compound & space group & system & theory & result & experimental value \\
\hline
copper aluminum telluride (CuAlTe$_2$) & #26 & carriers: electrons & PBEsol, with HSE06's band energies & electron mobility along the highest-mobility axis (full matrix elements) 690 cm²/(V s); weighted electron mobility μ(m*$_{DOS}$/m$_e$)^(3/2) 150 cm²/(V s); electron transport relaxation time τ$_e$ 85 fs; magnitude of the Seebeck coefficient at an electron concentration of 10¹⁸ cm⁻³ in that model 360 μV/K; acoustic phonon contribution to electron resistivity (to the nearest 5%) 10 %; electron density-of-states effective mass (HSE06) 0.43 mₑ & - \\
SnF$_3$ & #15 & - & r²SCAN+rVV10 & enthalpy of formation -2.65 eV per atom & - \\
KTlIn$_2$TeSe$_3$ & #15 & - & r²SCAN+rVV10 & bulk modulus K 20 GPa & - \\
LiAg2Sb & P63/mmc & - & G₀W₀@r²SCAN & G0W0 electron lifetime at 2 eV 8.4 fs; G0W0 electron inelastic mean free path at 2 eV 5.8 nm; G0W0 electron inelastic mean free path at 5 eV 1.9 nm; G0W0 hole lifetime at 2 eV 8.5 fs; G0W0 hole inelastic mean free path at 2 eV 6.1 nm & - \\
CoGeTe$_4$ & #164 & - & r²SCAN+D4 & magnetic moment 0.00 Bohr magnetons per atom & - \\
Na$_3$Au$_5$S$_4$ & #166 & - & r2SCAN & enthalpy of formation -0.61 eV per atom & - \\
ZnAlAsSe & #156 & temperature: 300 & r²SCAN+rVV10 & lattice thermal conductivity along the most conductive direction at 300 K (BTE, r2SCAN) 18.72 W/(m·K); isotope-pure κ$_{ph}$ at T = 300 K, averaged over directions (BTE, r2SCAN) 16.35 W/(m·K); four-phonon (4ph) share of scattering among the phonons responsible for heat transport at 300 K from the Peierls–Boltzmann equation in r2SCAN 13.5 %; phonon mean free path at 50% cumulative lattice thermal conductivity at 300 K (BTE, r2SCAN) 88.0 nm; aa component of the lattice thermal conductivity tensor at 300 K (BTE with r2SCAN force constants) 18.72 W/(m·K); lattice thermal conductivity along the b axis at 300 K (BTE, r2SCAN) 18.72 W/(m·K) & - \\
CuBe4 & P21/m & - & linear response in r²SCAN & electron-phonon coupling strength 0.44 & - \\
Sr$_2$SnAsF$_3$ & #156 & - & rev-vdW-DF2 & enthalpy of formation -2.78 eV per atom & - \\
Mg$_2$HfB$_6$ & #191 & - & PBEsol & phonon-limited electrical resistivity at 300 K in the lowest-resistivity direction 8.70 uOhm cm; ratio of the largest to the smallest principal resistivity 1.75; electron-phonon resistivity at 77 K in the Ziman approximation 0.40 uOhm cm; temperature coefficient of the phonon-limited resistivity at 300 K 0.582 % per K; electron momentum relaxation time at 300 K (Drude model) 18.1 fs; DFT-PBEsol intraband plasma frequency 5.16 eV & - \\
La2BiTh2O3NTe & Pm & temperature: 300 & r2SCAN & lattice thermal conductivity along the most conductive direction at 300 K (BTE, r2SCAN) 8.03 W/(m·K); isotope-pure κ$_{ph}$ at T = 300 K, averaged over directions (BTE, r2SCAN) 5.36 W/(m·K); four-phonon (4ph) share of scattering among the phonons responsible for heat transport at 300 K from the Peierls–Boltzmann equation in r2SCAN 9.0 %; phonon mean free path at 50% cumulative lattice thermal conductivity at 300 K (BTE, r2SCAN) 27.3 nm; aa component of the lattice thermal conductivity tensor at 300 K (BTE with r2SCAN force constants) 6.06 W/(m·K); lattice thermal conductivity along the b axis at 300 K (BTE, r2SCAN) 8.03 W/(m·K) & - \\
cadmium diphosphide (CdP$_2$) & #98 & (321)-oriented surface & r2SCAN & E$_{surf}$ 0.72 J/m² & - \\
beta-magnesium dichloride & - & - & HSE06+D3 & dominant Raman peak frequency from the HSE06 hybrid functional 254 1/cm; HSE06 Raman efficiency of the most intense line above 50 cm⁻¹ 100.5 10⁻⁹ per cm and steradian; total Raman scattering efficiency above 50 cm⁻¹ (HSE06, LO modes excluded) 108.7 10⁻⁹ per cm and steradian; area of the dominant Raman line normalised to that of the whole spectrum, from the HSE06 hybrid functional 93 %; frequency of the highest optical mode at Γ calculated with the HSE06 hybrid functional, neglecting LO–TO splitting 356 1/cm & - \\
In$_3$AsS$_3$ & #8 & - & r²SCAN+rVV10 & aa component of the lattice thermal conductivity tensor at 300 K (BTE with r2SCAN force constants) 2.20 W/(m·K); lattice thermal conductivity along the b axis at 300 K (BTE, r2SCAN) 3.80 W/(m·K); lattice thermal conductivity along the c axis at 300 K (BTE, r2SCAN) 1.66 W/(m·K); phonon mean free path at 50% cumulative lattice thermal conductivity at 300 K (BTE, r2SCAN) 28.8 nm; isotope-pure κ$_{ph}$ at T = 300 K, averaged over directions (BTE, r2SCAN) 2.49 W/(m·K); four-phonon (4ph) share of scattering among the phonons responsible for heat transport at 300 K from the Peierls–Boltzmann equation in r2SCAN 36.0 % & - \\
lithium vanadium oxyfluoride (Li$_2$VO$_2$F) & #164 & - & r²SCAN+U & computed smallest direct band-gap energy E$_g$,dir 1.46 eV & - \\
gadolinium metaborate (GdB$_3$O$_6$) & #72 & - & r2SCAN & volume 10.1 Å^3/atom & GdB3O6 (C2/c): volume = 9.81 Å³/atom (diffraction) \\
Ca2BiMnSe4 & P4/mmm & (100) surface & r²SCAN+rVV10 & E$_{surf}$ 0.43 J/m² & - \\
Y$_3$SiSe$_2$ & #71 & - & phonons alone in PBEsol, at 300 K & electron MFP at 300 K 11.6 nm & - \\
Hf$_3$(CN$_2$)F$_{10}$ & #12 & - & r²SCANh & ion-clamped dielectric constant 2.30; min ω$_{opt}$(Γ) 27 1/cm; maximum zone-center phonon frequency with LO-TO splitting 2326 1/cm & - \\
Zr2Al5Si & P21/m & - & phonons alone in r²SCAN, at 300 K & r2SCAN electron mean free path at 300 K, including any spin-orbit correction 17.9 nm; intrinsic (phonon-limited) resistivity ρ at 300 K 13.13 uOhm cm & - \\
Fe$_2$O(PO$_4$) & #15 & - & r²SCAN+U & r2SCAN+U BTE phonon MFP at 50% thermal conductivity accumulation at 300 K 9.7 nm; four-phonon contribution to the total scattering rate of heat-carrying phonons at 300 K (BTE, r2SCAN+U) 15.3 % & - \\
Rb4Mg3Hg3Te8 & P-1 & - & r²SCAN+rVV10 & magnetic moment 0.00 Bohr magnetons per atom & - \\
Pb$_7$Mn$_2$Si$_6$O$_{21}$ & #155 & - & r2SCAN & calculated density 6.59 g/cm3; E$_{compound}$ − E$_{competing}$ phases 18 meV per atom; cohesion energy 5.42 eV per atom & - \\
YIrGe & Pnma & - & r2SCAN & calculated density 10.49 g/cm3; E$_{compound}$ − E$_{competing}$ phases -34 meV per atom; cohesion energy 6.06 eV per atom; total density of states (TDOS) at E$_F$ 0.32 per eV per atom & - \\